Calculated properties

[PET-OMAD-S (machine-learned potential)] SrScS2 (space group R-3m): formation energy from the elements = -2.05 eV/atom
[PET-OMat-S (machine-learned potential)] MgZn5SeTe5 (space group P3m1): incompressibility = 42 GPa
[optPBE-vdW] L12 Fe3Ga (space group Pm-3m), +1.5% uniaxial strain along [111]: theoretical band gap = 0.00 eV
[LDA (VWN)] YTaGa (space group P4/nmm): D(E) averaged from about 0.2 eV below to about 0.2 eV above E_F = 0.718 states/eV per atom
[DFT-PBEsol] Sr2In6Sn (space group P-3m1): c44 = 17.44 GPa, isotropic Poisson ratio (VRH) = 0.310, v_L (polycrystal) = 3.188 km/s, v_t (polycrystal) = 1.672 km/s, θ_D from elastic constants = 183.7 K
[TASK] NiCoPd3Al (space group P-6m2), same cell size and shape as NiAuPd3Al: D(E) averaged from about 0.2 eV below to about 0.2 eV above E_F = 0.689 states/eV per atom, electron spin polarization in an energy window around E_F = -52.45 %, largest on-site spin moment = 2.389 μ_B
[DFT-r2SCAN] LaYNi4Ga2 (space group P-6m2), +1.2% isotropic strain within the (0001) plane: D(E) averaged from about 0.2 eV below to about 0.2 eV above E_F = 0.601 states/eV per atom, E_strain = 3.088 meV atom⁻¹, direction-averaged in-plane stress σ_ip (positive for tension) = 2.338 GPa
[DFT-HSE06] KLiCdO2 (space group C2/m): formation energy from the elements = -1.35 eV/atom
[r2SCAN+D3(BJ)] CS14 (space group R-3m), -1.5% isotropic strain within the (0001) plane: volume per atom = 25.1 Å3/atom; vs lab value: unstrained CS14 (R-3m): volume 25.30 Å³/atom (diffraction)
[DFT-PBEsol] TiRuO4 (space group C2/m): formation energy from the elements = -1.95 eV/atom
[DFT-PBEsol] La6IrO12 (space group R-3): optical constant n at 589 nm = 1.945, optical constant n at 193 nm = 2.395, extinction coefficient κ (λ = 193 nm) = 1.012
[MEAM (force field)] MnCo (space group R-3m) (remark: not the ground state): ΔE relative to the CsCl-type structure = 3.88 meV atom⁻¹
[G0W0+BSE] Ca3Mg2Li2P4 (space group P-3m1): R at 589 nm = 24.56 %, optical constant n at 589 nm = 2.965
[DFT-r2SCAN] MnPd3Ni4 (space group I4/mmm): net magnetization = 0.99 μ_B/atom
[DFT-r2SCAN] Au2Pb (space group Fm-3m): D(E) averaged from about 0.2 eV below to about 0.2 eV above E_F = 0.402 states/eV per atom, mean Fermi velocity ⟨v_F⟩ = 9.685 10⁵ m/s
[DFT-HSE06] Hf4Fe3Pt (space group P4/mmm): volume per atom = 16.1 Å3/atom
[DFT-r2SCAN] Mg2ScAg (space group I4/mmm): formation energy from the elements = -0.17 eV/atom
[WC] IrPTe (space group Pmn21): theoretical band gap = 0.23 eV
[DFT-r2SCAN] CaSc2FeO6 (space group R-3): density ρ = 3.979 g cm⁻³, mean NN distance = 1.976 angstrom, unit-cell parameter a = 5.518 angstrom, c-axis lattice parameter = 13.38 angstrom, Ca-site bond length averaged over the 6 nearest neighbours = 2.318 angstrom
[DFT-PBEsol] TiSnS4 (space group P-4m2): formation energy from the elements = -0.85 eV/atom
[ωB97X] ordered Mg0.5Cd0.25Zn0.25S (space group Cm), pressure: 6 GPa: theoretical band gap = 8.25 eV
[DFT-r2SCAN] Au5FCl4 (space group I4/mmm): theoretical band gap = 1.21 eV
[DFT-PBEsol] BaSrSbI (space group R3m): θ_D from elastic constants = 159.1 K
[DFT-HSE06] Cd5HgO6 (space group C2/m), +0.8% isotropic strain within the (001) plane (remark: doubtful): theoretical lowest direct band-gap energy E_dir = 0.291 eV